First-principles data

scandium oxide (Sc₂O₃) (No. 167) | HSE06 | calculated E_g (direct) 6.18 eV [expt.: Sc2O3 (bixbyite, Ia-3): band gap 6.3 eV]
Pt₃In₄ (No. 166) | r²SCAN | K_0 113 GPa
Ca₅Ni₃ (No. 12), double counting: fixed, bands: pbesol, kelvin: 600 | PBEsol+DMFT at 600 K with a fixed double counting, paramagnetic | E_g (DMFT, paramagnetic) 0.0 eV | DFT+DMFT mass enhancement factor 1.10 | DMFT Sommerfeld coefficient C_el/T per formula unit 11.3 mJ/(mol K²) | largest long-lived local moment along one axis in paramagnetic DMFT 0.00 Bohr magnetons | maximum instantaneous local moment along a single axis (DMFT) 0.87 Bohr magnetons
NdTh₅ (No. 123), (102) slab | r²SCAN | surface energy γ 1.1 J m⁻²
Ba₂CaB₆O₁₂ (No. 148) | r2SCAN+rVV10 | average volume per atom 12 Å3/atom [expt.: volume 12.48 Å³/atom (diffraction)]
Li₆MgH₈ (No. 225) | r²SCAN | formation energy -0.4 eV atom⁻¹
RuIrO₄ (No. 65) | r²SCAN | maximum local moment m_max 0.50 Bohr magnetons | saturation magnetic polarisation J_s 0.00 T | modulus of the electron spin polarization P(E_F) 0.00 % | E(lowest non-FM order) − E(FM) -16 meV per magnetic atom
calcium selenate (CaSeO₄) (No. 88) | r²SCAN | modulus of elasticity in shear 43 GPa | Young's modulus of elasticity 111 GPa
MnFeGa (No. 62), (101) slab | r²SCAN | E_vac − E_F 4.2 eV
antifluorite dirhodium phosphide | r²SCAN | magnetic moment per atom 0.0 μ_B/atom
cubic Ca₃PCl₃ | HSE06 | calculated band gap 2.8 eV
MgMnAl (No. 74), double counting: fixed, bands: r2scan, kelvin: 600 | r2SCAN+DMFT at 600 K with a fixed double counting, paramagnetic | E_g (DMFT, paramagnetic) 0.0 eV | largest long-lived local moment along one axis in paramagnetic DMFT 2.60 Bohr magnetons | maximum instantaneous local moment along a single axis (DMFT) 2.99 Bohr magnetons
zircon erbium orthovanadate | r²SCAN | formation energy -3.3 eV atom⁻¹
Hf₃TaGa₂ (No. 42) | the RPA on the bulk modulus (on r2SCAN's orbitals) | bulk modulus in the random-phase approximation 145 GPa
LaRu4P12 (Im-3) | r²SCAN | modulus of elasticity in shear 110 GPa | Young's modulus of elasticity 272 GPa
spinel Y₂MgS₄ (No. 227) | r²SCAN | K_0 67 GPa
SrInI₃ (No. 63), (041) slab | r2SCAN+rVV10 (remark: perhaps lowered by a distortion) | surface energy γ 0.2 J m⁻²
ZnAl₂GeN₄ (No. 121) | r²SCAN | calculated E_g (direct) 3.37 eV
ye'elimite (calcium sulfoaluminate) (No. 217), (110) slab | r²SCAN (remark: may be polar) | surface energy γ 1.4 J m⁻²
Li₅AlCl₈ (No. 65) | G0W0 from r2SCAN | calculated E_g^dir (G0W0+SOC) 8.76 eV | calculated E_g,dir − E_g (G0W0+SOC) 0.04 eV
La₃PN₅ (No. 2) | r2SCAN+rVV10 | volumetric mass density 6.41 g/cm³ | energy above the lowest-energy combination of other phases 48 meV atom⁻¹ | cohesion energy 5.89 eV atom⁻¹
Li₂Mn₃Si₂O₈ (No. 1), element: Mn | PBEsol+U+V (U and V by linear response) | maximum local magnetic moment (PBEsol+U+V) 4.11 Bohr magnetons
BaAgP (No. 194) | r²SCAN | formation energy -0.9 eV atom⁻¹
CdAlAsS (No. 160) | r2SCAN+rVV10 | volumetric mass density 4.33 g/cm³ | cohesion energy 3.54 eV atom⁻¹